First-principles data

V4MnRu [Cmmm] / r²SCAN / cell volume per atom 13 Å3/atom
TiTa3Cr8 [R3m] / r²SCAN / cell volume per atom 14 Å3/atom
KHg(SCN)3 [P21/m] / r²SCAN / cell volume per atom 21 Å3/atom [observed: volume 20.79 Å³/atom (293 K, diffraction)]
Mg2Cu3In3 [P63/mcm] / r²SCAN / cell volume per atom 18 Å3/atom